First-principles data

With LDA, we obtain for MnZnTe2 (P-4m2, no. 115) (remark: not the ground state) an atomic volume of 28 Å^3/atom. Calculations on Ga7P3Sb4 (R3m, no. 160) (-1% uniaxial strain along [0001]) with BLYP+D3(BJ) yield an atomic volume of 25 Å^3/atom. Calculations on Ba2SnTe4 (I4/mmm, no. 139) with MACE-MPA-0 (machine-learned potential) yield an atomic volume of 42 Å^3/atom. Calculations on MoGaAs (I4mm) (-1.6% biaxial strain in the (110) plane) with GGA-PBEsol yield an atomic volume of 15 Å^3/atom. Calculations on Lu2Ge2O5 (P-3m1, no. 164) (at 3 GPa) with GGA-PBE (remark: doubtful) yield an atomic volume of 14 Å^3/atom. In the lab, AuBr (I41/amd) shows a volume of 27.85 Å³/atom (diffraction). With r2SCAN+D3(BJ), we obtain for I-aurous bromide an atomic volume of 28 Å^3/atom. As measured, LiAlO2 (P41212) has a volume of 10.52 Å³/atom (diffraction). With MACE-MPA-0 (machine-learned potential), we obtain for LiAlO2 (lithium metaaluminate) (P63/mmc, no. 194) an atomic volume of 10 Å^3/atom. Calculations on SnSiO4 (C2) with SevenNet-0 (machine-learned potential) yield an atomic volume of 19 Å^3/atom. Experiment gives ZrTe (P63/mmc) a volume of 22.49 Å³/atom (diffraction). With revTPSS, we obtain for NiAs-type zirconium monotelluride (P63/mmc, no. 194) an atomic volume of 23 Å^3/atom. Calculations on Hf2ZrSiO8 (Cm, no. 8) with GGA-PBE yield an atomic volume of 13 Å^3/atom. Calculations on HfZrTiN3 (P3m1, no. 156) (+0.8% biaxial strain in the (0001) plane) with r²SCAN yield an atomic volume of 11 Å^3/atom. With LDA, we obtain for half-Heusler ScPtSb (F-43m, no. 216) an atomic volume of 21 Å^3/atom. Calculations on BaCaLuAsO6 (P42/mmc, no. 131) (+1% biaxial strain in the (001) plane) with GGA-PBE yield an atomic volume of 13 Å^3/atom. With SevenNet-l3i5 (machine-learned potential), we obtain for TaSb2 (tantalum diantimonide) (C2/m, no. 12) an atomic volume of 23 Å^3/atom. Calculations on InAlPSb (P3m1, no. 156) with PBE+D3 yield an atomic volume of 28 Å^3/atom. With SevenNet-l3i5 (machine-learned potential), we obtain for HfMo2N3 (P-3m1, no. 164) an atomic volume of 11 Å^3/atom. With LDA, we obtain for PbCdSe2 (P3m1, no. 156) an atomic volume of 31 Å^3/atom. Calculations on HfZrAs3Se (P4mm, no. 99) with LDA yield an atomic volume of 18 Å^3/atom. Calculations on ScYAl2O6 (P4/mmm, no. 123) (at 20 GPa) with GGA-PBEsol yield an atomic volume of 9 Å^3/atom. Calculations on Pb6S5Se (C2/m, no. 12) (at 1 GPa) with LDA yield an atomic volume of 25 Å^3/atom. Calculations on NbSiC2 (P3m1) with PET-OMat-S (machine-learned potential) yield an atomic volume of 12 Å^3/atom. Calculations on ordered Mg0.5Zn0.5O (P3m1, no. 156) (+1.5% uniaxial strain along [0001]) with rigid-ion Morse (force field) yield an atomic volume of 12 Å^3/atom. Calculations on WGeSi (I4mm, no. 107) with GGA-PBEsol yield an atomic volume of 14 Å^3/atom. When TiSe2 (P-3m1) at ambient pressure is measured, the volume is 21.80 Å³/atom (diffraction). With GGA-PBE, we obtain for TiSe2 (titanium(IV) selenide) (P42/nmc, no. 137) (at 4 GPa) an atomic volume of 21 Å^3/atom. Calculations on GeSiCSn (R3m) with rev-vdW-DF2 yield an atomic volume of 18 Å^3/atom. Experiment gives K2SiF6 (Fm-3m) a volume of 14.47 Å³/atom (diffraction). With r²SCAN, we obtain for hieratite (potassium silicofluoride) an atomic volume of 14 Å^3/atom. Experiment gives unstrained ZrO2 (P21/c) a volume of 11.74 Å³/atom (diffraction). Calculations on monoclinic zirconium oxide (-1% biaxial strain in the (010) plane) with GGA-PBE yield an atomic volume of 12 Å^3/atom. When unstrained NiSi (Pnma) is measured, the volume is 12.15 Å³/atom (diffraction). With GGA-PBEsol, we obtain for B31 nickel monosilicide (-1% biaxial strain in the (001) plane) an atomic volume of 12 Å^3/atom. Experiment gives Ba2YBiO6 (Fm-3m) a volume of 15.73 Å³/atom (diffraction). Calculations on double perovskite Ba2YBiO6 (Fm-3m, no. 225) with GGA-PBEsol yield an atomic volume of 16 Å^3/atom. Calculations on K2LiMnF6 (Fm-3m, no. 225) with MACE-MPA-0 (machine-learned potential) yield an atomic volume of 14 Å^3/atom. Experiment gives PtSe2 (P-3m1) a volume of 20.18 Å³/atom (diffraction). With r2SCAN+rVV10, we obtain for 1T-platinum(IV) selenide (remark: doubtful: it relaxed to a cell whose proportions differ from the given one's by over 8%) an atomic volume of 21 Å^3/atom. With PBE+D3(BJ), we obtain for ordered Ga0.5Al0.5P (P3m1, no. 156) (+1% uniaxial strain along [0001]) an atomic volume of 20 Å^3/atom.